Formula	Theory	Result	measured
monoclinic ZnAs2	HSE	length of lattice vector a 9.316 Å; unit cell dimension b 7.744 Å; lattice parameter c 8.060 Å; lattice parameter β 102.50 deg	a = 9.287, b = 7.691, c = 8.01 Å (X-ray diffraction, on the paper's own axes)
CdTe	B3LYP	mean atomic volume 37.3 A^3/atom	volume 34.01 Å³/atom (diffraction)